First-principles data

With PBE+D3, we obtain for Ba<sub>2</sub>HgAl<sub>2</sub>O<sub>6</sub> (R-3m) a volume per atom of 17.2 Å^3/atom.
With CHGNet 0.3.0 (machine-learned potential), we obtain for HfTiN<sub>2</sub> (P-6m2) (-2% equibiaxial strain in (10-10)) a volume per atom of 10.8 Å^3/atom.
Calculations on Co<sub>8</sub>GeN (P-42m) with DFT (PBEsol) yield a volume per atom of 11.5 Å^3/atom.
With DFT (PBEsol), we obtain for B2 NiAl (Pm-3m) (+1% uniaxial strain along [110]) a volume per atom of 11.8 Å^3/atom. Experimentally, unstrained NiAl (Pm-3m) has a volume of 11.96 Å³/atom (diffraction).
With PET-OMat-S (machine-learned potential), we obtain for famatinite Cu3SbS4 (I-42m) (+1.5% biaxial strain in the (100) plane) a volume per atom of 20.0 Å^3/atom. As measured, unstrained Cu3SbS4 (I-42m) has a volume of 19.49 Å³/atom (diffraction).
With PET-OMAD-S (machine-learned potential), we obtain for Al<sub>4</sub>PSb<sub>3</sub> (Pmm2) a volume per atom of 26.6 Å^3/atom.
Calculations on WTi<sub>3</sub>O<sub>8</sub> (Cm) (-0.8% equibiaxial strain in (001)) with MACE-MPA-0 (machine-learned potential) yield a volume per atom of 12.2 Å^3/atom.
With r2SCAN meta-GGA, we obtain for silver tetraiodobismuthate (AgBiI<sub>4</sub>) (Imma) a volume per atom of 40.3 Å^3/atom.